Calculated properties

B1 ScSe
functional: MS1
cell volume per atom: 21 A^3/atom
lab value: volume = 20.09 Å³/atom (diffraction)

Zr$_2$Ge (P4/nmm, #129)
functional: r2SCAN+SOC
cell volume per atom: 20 A^3/atom

Co$_4$NiPtGa$_6$ (I4/mmm, #139)
functional: r2SCAN
cell volume per atom: 12 A^3/atom

SrNb$_2$Pt$_2$ (I4/mmm, #139)
functional: r2SCAN+SOC
cell volume per atom: 22 A^3/atom

GdOCl (P4/nmm, #129)
functional: r2SCAN
cell volume per atom: 18 A^3/atom

CaCu2SiS4 (I-42m)
functional: PBEsol
cell volume per atom: 19 A^3/atom

In$_2$SiSTe$_2$ (Fmm2, #42)
functional: PBEsol
remark: doubtful
cell volume per atom: 27 A^3/atom

wurtzite SiGe (P63mc)
functional: rSCAN
cell volume per atom: 21 A^3/atom

ZrAuZn$_2$ (F-43m, #216)
functional: LDA
cell volume per atom: 16 A^3/atom

La$_3$ZnCdSn$_2$ (Imm2, #44)
functional: AM05
cell volume per atom: 29 A^3/atom

Sn2Ge3S2Se3 (R3m), -0.75% uniaxial strain along [0001]
functional: MACE-MPA-0 (machine-learned potential)
cell volume per atom: 24 A^3/atom

ZnZr (P-3m1, #164)
functional: PBEsol
cell volume per atom: 19 A^3/atom
lab value: ZnZr (Pm-3m): volume = 18.56 Å³/atom (diffraction)

CaS$_2$ (I4/mcm, #140)
functional: LDA
cell volume per atom: 19 A^3/atom

InGaAl2P4 (P-42m), +1.6% uniaxial strain along [001]
functional: PBEsol
cell volume per atom: 22 A^3/atom

BaAuIn$_3$ (I4mm, #107), under biaxial strain of -1% in the (110) plane
functional: r2SCAN
cell volume per atom: 28 A^3/atom

RbCd$_2$BO$_3$Br$_2$ (R32, #155)
functional: r2SCAN
cell volume per atom: 27 A^3/atom

CaPdCu$_4$ (F-43m, #216)
functional: HSE06
cell volume per atom: 15 A^3/atom

Bi2AsPSe8 (P1)
functional: vdW-DF3-opt2
cell volume per atom: 27 A^3/atom

ilmenite-type MnGeO$_3$
functional: PET-OMat-S (machine-learned potential)
cell volume per atom: 11 A^3/atom
lab value: MnGeO3 (Pbca): volume = 12.07 Å³/atom (diffraction)

W8SiGe3 (P422)
functional: r2SCAN+SOC
cell volume per atom: 15 A^3/atom

TaNbRu$_4$Co$_2$ (I4/mmm, #139)
functional: SevenNet-0 (machine-learned potential)
cell volume per atom: 14 A^3/atom

ZnS (P3m1, #156), under biaxial strain of -1.5% in the (10-10) plane
functional: LDA
cell volume per atom: 18 A^3/atom
lab value: unstrained ZnS (4-layer polytype, P63mc): volume = 19.81 Å³/atom (diffraction)

Hf2CrIn (P4/mmm), +0.8% uniaxial strain along [100]
functional: PBEsol
cell volume per atom: 19 A^3/atom

Pt3Ni2Au (P4/mmm), at 10 GPa
functional: SevenNet-0 (machine-learned potential)
cell volume per atom: 14 A^3/atom

MgGeN$_2$ (P3m1, #156), uniaxially strained by -2% along [0001]
functional: PET-MAD-S 1.6 (machine-learned potential)
cell volume per atom: 12 A^3/atom

InAl3P3N (P3m1)
functional: GFN1-xTB (tight binding)
cell volume per atom: 21 A^3/atom

Co$_2$FeAl (Fm-3m, #225)
functional: r2SCAN+rVV10
cell volume per atom: 11 A^3/atom

La2Ir3Ge (R-3m)
functional: PET-OMat-S (machine-learned potential)
cell volume per atom: 19 A^3/atom

FrScTe$_2$ (P6$_3$/mmc, #194)
functional: HSE06
cell volume per atom: 37 A^3/atom

FrKBrCl (P2/m, #10)
functional: HSE12
cell volume per atom: 41 A^3/atom

Cu$_2$HgSiSeTe$_3$ (Cm, #8), uniaxially strained by -2.4% along [100]
functional: r2SCAN
cell volume per atom: 26 A^3/atom

ZrNb3CN3 (Amm2)
functional: TM
cell volume per atom: 11 A^3/atom